DFT results

Formula, Symmetry, System, Method, Result, measured
manganese gallium selenide, "I-42m, tetragonal", -2.4% (001) biaxial strain, SevenNet-0 (machine-learned potential), ΔE vs. the undeformed cell 5.579 meV per atom; half-trace of the in-plane stress tensor (compression negative) -1.496 GPa, -
cuprite (copper(I) oxide), -, -, DFT (PBE), softest optical mode frequency at q = 0 (negative if unstable) 68.81 cm-1, -
Sr2HfTiO6, Pmm2, -2.4% biaxial strain in the (001) plane, DFT (PBEsol), electron effective mass 0.84 m₀, -
B11 TiCu, -, at 12 gigapascals, DFT-LDA, volume per atom 12.5 Å^3/atom, TiCu (P4/nmm) at ambient pressure: volume = 14.22 Å³/atom (diffraction)